DFT results

Y2Be2O5 (space group Cc) by r2SCAN meta-GGA → net magnetization 0.00 Bohr magnetons per atom
Y4IrGe3 (space group Pmm2) by r2SCAN meta-GGA → net magnetization 0.00 Bohr magnetons per atom
MnCuZn2Sb2 (space group P-4m2) by r2SCAN meta-GGA → net magnetization 0.00 Bohr magnetons per atom
tetragonal Rb1 Se2 Tl1 (space group I-4m2, no. 119) by HSEsol → net magnetization 0.00 Bohr magnetons per atom
RaOs2O6 (space group P4/m) by r2SCAN meta-GGA (remark: the magnetic order is undecided) → net magnetization 0.00 Bohr magnetons per atom
LiDyPb (space group F-43m) by r2SCAN meta-GGA (remark: 4f moments left out) → net magnetization 0.00 Bohr magnetons per atom
Ba2CoTaSe6 (space group C2/m) by r²SCAN+rVV10 → net magnetization 0.00 Bohr magnetons per atom
Cs2Hg3S4 (space group Ibam) by r²SCAN+rVV10 → net magnetization 0.00 Bohr magnetons per atom
cubic Dy1 Pt6 Rh1 (space group Fm-3m, no. 225) by r2SCAN meta-GGA (remark: 4f moments left out) → net magnetization 0.00 Bohr magnetons per atom
monoclinic K1 O2 Sb1 (space group C2/c, no. 15) by r2SCAN meta-GGA → net magnetization 0.00 Bohr magnetons per atom
cubic Bi1 Cs3 F6 (space group Fm-3m, no. 225) by DFT (PBE) → net magnetization 0.00 Bohr magnetons per atom
FeGaF6 (space group R-3) by r²SCAN+U → net magnetization 0.00 Bohr magnetons per atom
LiIrS2 (space group P-3m1) by r²SCAN+rVV10 → net magnetization 0.00 Bohr magnetons per atom
cubic arsenic trioxide (space group Fd-3m, no. 227) by DFT (PBE) → net magnetization 0.00 Bohr magnetons per atom
rhombohedral Ca4 O5 Sr1 (space group R-3m, no. 166) by r²SCAN+U → net magnetization 0.00 Bohr magnetons per atom
orthorhombic B4 Ce1 Ti1 (space group Cmmm, no. 65) by r2SCAN meta-GGA → net magnetization 0.00 Bohr magnetons per atom
orthorhombic Br2 O1 S1 (space group Pca21, no. 29) by r²SCAN+D4 → net magnetization 0.00 Bohr magnetons per atom
YFe2AsN (space group Cmcm) by r2SCAN meta-GGA → net magnetization 0.00 Bohr magnetons per atom
tetragonal Ca1 Ge2 Mg1 Mn2 (space group P4mm, no. 99) by r2SCAN meta-GGA → net magnetization 0.00 Bohr magnetons per atom
Sc2Mn3Si (space group P63/mmc) by r2SCAN meta-GGA → net magnetization 0.47 Bohr magnetons per atom
cubic Ca1 Cd1 S2 (space group F-43m, no. 216) by r2SCAN meta-GGA → net magnetization 0.00 Bohr magnetons per atom
hexagonal graphite (carbon) by r²SCAN+rVV10 → net magnetization 0.00 Bohr magnetons per atom
monoclinic Co1 Mn2 Pt4 (space group P2/m, no. 10) by r2SCAN meta-GGA → net magnetization 0.00 Bohr magnetons per atom
D022 VPt3 by DFT (PBE) → net magnetization 0.00 Bohr magnetons per atom [experiment: saturation moment per atom = 0.025 μB (4.2 K, high-field magnetization to 150 kOe)]
tetragonal B2 Fe1 Mn4 P1 (space group I4/mcm, no. 140) by r2SCAN meta-GGA → net magnetization 1.45 Bohr magnetons per atom
antiperovskite Ba3PbN by DFT (PBE) → net magnetization 0.09 Bohr magnetons per atom
tetragonal Al1 Ge2 Y2 (space group P4/mbm, no. 127) by DFT (PBE) → net magnetization 0.00 Bohr magnetons per atom
SrEuSiO4 (space group P-3m1) by r²SCAN+rVV10 (remark: the magnetic order is undecided) → net magnetization 1.00 Bohr magnetons per atom
rhombohedral B3 Ir1 S3 (space group R-3, no. 148) by r2SCAN meta-GGA → net magnetization 0.00 Bohr magnetons per atom
rhombohedral Hg2 Mo1 Se2 (space group R3m, no. 160) by HSEsol → net magnetization 0.00 Bohr magnetons per atom
rhombohedral Cu15 La2 Pd2 (space group R-3m, no. 166) by r2SCAN meta-GGA → net magnetization 0.00 Bohr magnetons per atom
monoclinic Ca1 S4 Sn1 Sr2 (space group P2/m, no. 10) by r²SCAN+rVV10 → net magnetization 0.00 Bohr magnetons per atom